First-principles data

When As$_{2}$GaIn in Cm (+2.4% uniaxial strain along [100]) is calculated with PBE, the length of lattice vector a is 22.49 Å, the b-axis length is 4.195 Å, the lattice constant c is 7.329 Å, the theoretical density is 5.141 g/cc, the mean nearest-neighbour (NN) spacing is 2.551 Å and the shortest As nearest-neighbour distance is 2.496 Å. We ran GW (G0W0@PBE) on AlInN$_{3}$Sc in Imm2 and found that its calculated E$_{gap}$ is 3.1 eV. We ran r2SCAN on Cu$_{2}$S in Pn$\bar{3}$m and found that its volume is 20 A^3/atom. In the lab, Cu2S (P43212) shows a volume of 15.02 Å³/atom (diffraction). We ran MACE-MPA-0 (machine-learned potential) on Be$_{2}$STe$_{3}$Zn$_{2}$ in Cm (+2% biaxial strain in the (001) plane) and found that its volume is 24 A^3/atom. We ran PET-OMat-S (machine-learned potential) on MoN$_{2}$W in Pmm2 (-1% uniaxial strain along [100]) and found that its volume is 10 A^3/atom. We ran PBE on TeZn in Cmcm (remark: doubtful: it includes the strain energy of another functional's geometry) and found that its ΔE$_{f}$ is -0.1 eV/atom. In experiments on TeZn (zincblende (B3), F-43m), the formation enthalpy is -120 kJ/mol, or -0.624 eV/atom (298 K). We ran WC on PtPb2 in P31m and found that its DOS near E$_{F}$ (about ±0.4 eV) is 0.539 states/eV per atom. We ran PBE0 on Ag$_{2}$S in Cmcm and found that its calculated E$_{gap}$ is 2.5 eV. In experiments on Ag2S (P21/c), the band gap is 1.1 eV (approximate value). We ran PBEsol on AgF$_{4}$Li in P2$_{1}$/c (remark: doubtful) and found that its m$_{h}$* (harmonic average over directions) is 4.368 m_e. When Ga3BAs4 in R3m is calculated with PBEsol, the theoretical density is 5.288 g/cc, the mean nearest-neighbour (NN) spacing is 2.304 Å, the length of lattice vector a is 3.853 Å, the lattice constant c is 38.07 Å and the avg. NN distance at the Ga site (4 neighbors) is 2.408 Å. When Ge$_{2}$S$_{5}$SbSc in P3m1 is calculated with rev-vdW-DF2, the calculated E$_{gap}$ is 0.8 eV. When O$_{6}$ScY$_{3}$ in P3m1 is calculated with r2SCAN (remark: doubtful: it includes the strain energy of another functional's geometry), the ΔE$_{f}$ is -3.8 eV/atom.